Calculated properties

Task: estimate the HISS result for NaTiS₂ (sodium titanium disulfide) (No. 164).
Answer: electronic density of states near the Fermi level (within about 0.4 eV) 0.426 states/eV per atom

Q: What does DFT-r2SCAN give for Fe₃CoPdPt (No. 10) (periodic 1/1 multilayer)?
A: The electronic density of states near the Fermi level (within about 0.4 eV) is 0.499 states/eV per atom, the spin polarization around the Fermi energy is -51.07 % and the largest atomic spin magnetic moment is 3.102 μ_B.

Task: estimate the DFT-r2SCAN result for ordered Ta₀.₅Nb₀.₅CrC (No. 156).
Answer: electronic density of states near the Fermi level (within about 0.4 eV) 0.496 states/eV per atom

Q: What does DFT-r2SCAN give for Fe₂CoGa (No. 216)?
A: The electronic density of states near the Fermi level (within about 0.4 eV) is 0.768 states/eV per atom, the spin polarization around the Fermi energy is -54.90 % and the largest atomic spin magnetic moment is 2.737 μ_B.

Q: What does DFT (LDA) give for ordered Pt₃Al₀.₅Ga₀.₅ (No. 225) (periodic 1/1 multilayer)?
A: The electronic density of states near the Fermi level (within about 0.4 eV) is 0.606 states/eV per atom.

Q: What does DFT-r2SCAN give for Hf₂TaWSi₂ (No. 11) (periodic 4/4 multilayer)?
A: The electronic density of states near the Fermi level (within about 0.4 eV) is 0.271 states/eV per atom.

Q: What does SOGGA give for rock-salt InP (Fm-3m)?
A: The electronic density of states near the Fermi level (within about 0.4 eV) is 0.470 states/eV per atom, the arithmetic mean of the Voigt and Reuss shear moduli is 39.25 GPa, the Young's modulus E in the Hill approximation is 102.8 GPa, the elastic tensor component C11 is 181.1 GPa, the elastic tensor component C12 is 43.92 GPa and the elastic tensor component C44 is 26.54 GPa.
In the lab, InP (F-43m) shows a shear modulus of 34.3 GPa (isotropic average of measured elastic constants). In the lab, InP (zincblende, F-43m) shows a Young's modulus of 92 GPa (single crystal, 300 K, any direction within (111) plane, derived from measured elastic constants, ultrasound velocity).

Task: estimate the DFT-r2SCAN result for TaNb2In (P2/c) (2 + 2 superlattice).
Answer: electronic density of states near the Fermi level (within about 0.4 eV) 0.717 states/eV per atom

Q: What does DFT-r2SCAN give for Ag4SbBi (F-43m)?
A: The electronic density of states near the Fermi level (within about 0.4 eV) is 0.358 states/eV per atom.

Task: estimate the BEEF-vdW result for VCrB₂ (No. 38) (periodic 3/3 multilayer).
Answer: electronic density of states near the Fermi level (within about 0.4 eV) 0.539 states/eV per atom

Task: estimate the DFT-r2SCAN result for CrTi₂HfN₄ (No. 8).
Answer: electronic density of states near the Fermi level (within about 0.4 eV) 0.333 states/eV per atom, spin polarization around the Fermi energy -17.74 % and largest atomic spin magnetic moment 1.852 μ_B

Task: estimate the DFT-r2SCAN result for CoNiSi₂ (No. 11) (periodic 1/1 multilayer).
Answer: electronic density of states near the Fermi level (within about 0.4 eV) 0.323 states/eV per atom

Q: What does DFT-PBEsol give for Pd2AlSn (P21/c) (2 + 2 superlattice)?
A: The electronic density of states near the Fermi level (within about 0.4 eV) is 0.282 states/eV per atom, the arithmetic mean of the Voigt and Reuss shear moduli is 50.69 GPa, the Young's modulus E in the Hill approximation is 134.7 GPa, the Hill-averaged Poisson ratio is 0.329, the polycrystalline longitudinal sound velocity is 4.771 km/s and the isotropic aggregate V_S is 2.410 km/s.

Q: What does vdW-DF give for ZrRu₂Ge₂ (No. 139)?
A: The electronic density of states near the Fermi level (within about 0.4 eV) is 0.481 states/eV per atom.

Task: estimate the AM05 result for V₂B₃ (No. 63).
Answer: electronic density of states near the Fermi level (within about 0.4 eV) 0.395 states/eV per atom

Task: estimate the OFR2 result for α-Ta2C (P-3m1).
Answer: electronic density of states near the Fermi level (within about 0.4 eV) 0.269 states/eV per atom